Calculated properties

1. chalcopyrite InCuS2 (space group I-42d, no. 122): an optimally tuned hybrid with spin-orbit coupling calculated band-gap energy 1.3 eV [experiment: band gap = 1.5 eV (tetragonal, direct)]
2. Li7NbO6 (space group P1): HSEsol calculated band-gap energy 5.6 eV
3. RbAgHfTe3 (space group P21/m): HSE06 calculated band-gap energy 0.8 eV
4. WAg2Se4 (space group I-42m, no. 121): HSE06 calculated band-gap energy 1.7 eV
5. NdVO4 (space group I41/amd): HSE06 (remark: 4f levels left out) calculated band-gap energy 4.5 eV [experiment: optical gap = 3.72 eV (zircon, single crystal, 298 K, UV-vis absorption)]
6. PbRbAsO4 (space group Pnma, no. 62): G0W0 with spin-orbit coupling calculated band-gap energy 5.7 eV
7. CdGaON (space group Pmc21): HSE06 calculated band-gap energy 0.3 eV
8. Ag2ZnSnS4 (space group I-4): HSE06 calculated band-gap energy 1.7 eV
9. InCa3N (space group Pm-3m, no. 221): r2SCAN calculated band-gap energy 0.0 eV
10. Sn3Zr2Si (space group Pmma, no. 51): r2SCAN calculated band-gap energy 0.0 eV
11. fergusonite NbLuO4: DD-RSH-CAM with spin-orbit coupling calculated band-gap energy 6.3 eV
12. Ta2Zn3O8 (space group C2/c, no. 15): TASK calculated band-gap energy 5.1 eV [experiment: band gap = 4.5 eV (powder, UV-Vis diffuse reflectance)]